* Al1 Mo1 (space group #129): PBE mass density 6.61 g cm⁻³, cohesive energy 5.09 eV/atom, Fermi-level density of states 0.47 per eV per atom
* HfNi2Be3 (space group P6/mmm), no spin: PBE ΔHf -0.44 eV/atom
* Co3 Ni2 Rh1 (space group #12), double counting: fixed, kelvin: 600: PBEsol+DMFT at 600 K with a fixed double counting magnetic-ion character at the poorer band edge in DMFT, set to 0 if gapless or if a wide band determines the gap 0.0 %
* Co2 O5 Sr2 (space group #26): r2SCAN+U max. AM spin splitting 0.15 eV, average altermagnetic spin splitting 0.017 eV, energy gain of the most stable altermagnetic configuration over the lowest non-altermagnetic one 21.3 meV per magnetic atom
* I7 Nb2 (space group #5): r2SCAN+rVV10 current spin polarization along the optimal direction 0.0 %, max. AM spin splitting 0.00 eV, average altermagnetic spin splitting 0.000 eV, energy gain of the most stable altermagnetic configuration over the lowest non-altermagnetic one -6.7 meV per magnetic atom
* A-gadolinium oxide: HSE06 largest local moment 6.85 Bohr magnetons, magnetization 0.00 T, magnetic energy difference ΔE = E_other − EFM (lowest-energy other order) -3 meV per magnetic atom
* ScGaF6 (space group R-3), no spin: r2SCAN mass density 3.56 g cm⁻³, cohesive energy 5.10 eV/atom
* platinum dioxide (space group #12): r2SCAN mass density 11.25 g cm⁻³, energy above the convex hull of competing phases 28 meV atom⁻¹, cohesive energy 4.38 eV/atom [experiment: PtO2 (phase not stated): density 10200 kg/m³ (298 K)]
* B1 potassium fluoride: r2SCAN+U+rVV10 atomic volume 18.4 Å3/atom [experiment: volume 19.11 Å³/atom (diffraction)]
* Al1 Cr1 Ni1 O4 (space group #74): r2SCAN+U net magnetic moment μ 0.00 μB per atom
* SmPd2Sn (space group P63/mmc): PBE atomic volume 21.2 Å3/atom
* Au2 Cd1 Sm2 (space group #127): r2SCAN (remark: 4f moments left out) net magnetic moment μ 0.00 μB per atom
* pyrochroite Mn(OH)2 (space group P-3m1): r2SCAN largest local moment 4.26 Bohr magnetons, magnetization 0.00 T, magnetic energy difference ΔE = E_other − EFM (lowest-energy other order) -9 meV per magnetic atom [experiment: ordered moment 4.9 μB (trigonal, for Mn, 4.2 K)]
* Al4 La1 Yb1 (space group #216): r2SCAN atomic volume 21.2 Å3/atom
* Br9 Cs2 In3 (space group #150): r2SCAN+rVV10 ΔHf -1.29 eV/atom
* Ba4 Co2 O11 Sc2 (space group #166): r2SCAN+U largest local moment 2.93 Bohr magnetons, magnetization 0.00 T, magnetic energy difference ΔE = E_other − EFM (lowest-energy other order) -10 meV per magnetic atom
* B1 Co1 Ti1 (space group #189): PBEsol net magnetic moment μ 0.00 μB per atom
* Co1 F6 K1 Ni1 (space group #10): r2SCAN linear response spin-wave bandwidth (linear response) 128 meV, θCW (linear response) -384 K, magnon velocity from linear response 30.0 km s⁻¹
* Al1 Cd2 Lu1 (space group #225): r2SCAN shear elastic modulus 18 GPa, elastic modulus 50 GPa
* CaAl2ThO6 (space group R32): HSE06 net magnetic moment μ 0.00 μB per atom
* Al2 F2 O4 Si1 (space group #8): r2SCAN ΔHf -3.38 eV/atom [experiment: Al2 F2 O4 Si1 (topaz, Pnma): formation enthalpy -3084.5 kJ/mol (298.15 K)]
* Be1 Co1 O2 (space group #122): r2SCAN+U mass density 4.61 g cm⁻³, energy above the convex hull of competing phases 47 meV atom⁻¹
* Hf3Ta2V2O13 (space group C2/m): PBE largest local moment 1.73 Bohr magnetons, magnetization 0.00 T, magnitude of the spin polarization at the Fermi level 0.0 %, magnetic energy difference ΔE = E_other − EFM (lowest-energy other order) -122 meV per magnetic atom
* Rh1 Sn2 Sr1 (space group #63): PBE ΔHf -0.63 eV/atom